| Formula | Space group | System | Method | Remark | Result | measured |
|---|---|---|---|---|---|---|
| HfNi6Ge3Si3 | P-6m2, no. 187 | - | SCAN | - | density of states N(E) averaged over approximately EF ± 0.4 eV 0.522 states/eV per atom | - |
| Hf2ZrNiSi4 | Pm, no. 6 | - | MACE-MPA-0 (machine-learned potential) | - | enthalpy of formation -0.61 eV atom⁻¹ | - |
| Cs6CdZnBr10 | I-42m | +3% biaxial strain in the (001) plane | PBE | - | calculated smallest valence-to-conduction band gap at the same k-point 3.261 eV | - |
| Ba2NI | R-3m, no. 166 | - | SevenNet-0 (machine-learned potential) | without LO-TO splitting | maximum zone-center phonon frequency (no LO-TO splitting) 285 cm-1 | - |
| Mg3Mn | Pm-3m, no. 221 | - | PET-OMat-S (machine-learned potential) | - | volume 19.8 Å3/atom | - |
| B1 YSb | - | - | PET-OMat-S (machine-learned potential) | - | VRH shear modulus G 31.30 GPa; Hill-averaged Young's modulus 79.81 GPa; elastic stiffness c11 138.7 GPa; elastic stiffness c12 19.32 GPa; elastic stiffness c44 19.70 GPa; Voigt-Reuss-Hill Poisson ratio ν_VRH 0.275 | - |
| MnNBr | P-6m2, no. 187 | - | r2SCAN | not the ground state | net spin moment 1.33 μ_B/atom | - |
| Mg2Cu2SiGeO8 | Imm2, no. 44 | +3.6% equibiaxial strain in (100) | PBEsol | - | volume 10.2 Å3/atom | - |
| spinel MgSc2Se4 | Fd-3m | - | rVV10 | - | calculated smallest valence-to-conduction band gap at the same k-point 1.008 eV | band gap 2.3 eV (powder, optical absorption) |
| Ba3In2O6 | I4/mmm | -2.4% uniaxial strain along [001] | MACE-MPA-0 (machine-learned potential) | - | volume 17.9 Å3/atom | unstrained Ba3In2O6 (I4/mmm): volume 17.33 Å³/atom (diffraction) |
| AlYLu2O6 | R32, no. 155 | - | PBEsol | - | volume 13.0 Å3/atom | - |
| Co9S8 | Fm-3m | +1.5% biaxial strain in the (110) plane | PBEsol | - | volume 13.4 Å3/atom | unstrained Co9S8 (Fm-3m): volume 14.39 Å³/atom (diffraction) |
| Ge2Si | C2/m, no. 12 | +1% equibiaxial strain in (010), other strain components zero | PBEsol | - | calculated smallest valence-to-conduction band gap at the same k-point 0.218 eV | - |
| MgS3 | Pmm2, no. 25 | - | PBE | doubtful | density of states N(E) averaged over approximately EF ± 0.2 eV 0.136 states/eV per atom | - |
| CsFeBr4 | P4/mmm, no. 123 | - | HSE06 | - | net spin moment 0.00 μ_B/atom | - |
| BNO4 | P3_121, no. 152 | - | PBE | - | volume 7.8 Å3/atom | - |
| W2MoO9 | Cmmm, no. 65 | -0.75% [010] uniaxial strain | PET-OMAD-S (machine-learned potential) | - | volume 14.9 Å3/atom | - |
| Hf3Zr3N4O6 | Cm, no. 8 | +2.25% [001]/[100] shear strain | HSE06@PBE | - | calculated smallest valence-to-conduction band gap at the same k-point 4.430 eV | - |
| BiTe | Fm-3m, no. 225 | - | PBE | - | calculated band gap Eg 0.00 eV | - |
| NbC | P-6m2, no. 187 | - | PBE | doubtful: it includes the strain energy of another functional's geometry | enthalpy of formation -0.19 eV atom⁻¹ | NbC (cubic, Fm-3m): formation enthalpy -0.7157 eV/atom (298 K) |
| InAl2AsSb2 | Cm, no. 8 | - | r²SCAN+SOC | - | mh* (harmonic average over directions) 0.149 m₀ | - |
| Ti2GaAl | Cmmm | +0.75% uniaxial strain along [010] | PET-OMat-S (machine-learned potential) | without LO-TO splitting | maximum zone-center phonon frequency (no LO-TO splitting) 316 cm-1 | - |
| 33R-SiC | R3m, no. 160 | - | GFN1-xTB (tight binding) | - | volume 11.3 Å3/atom | SiC (P3m1): volume 10.33 Å³/atom (diffraction) |
| RbKH4N2 | Pm, no. 6 | - | LDA | - | smallest first-neighbour distance of potassium 2.758 angstrom; maximum distance from K to its first-shell neighbors 3.014 angstrom | - |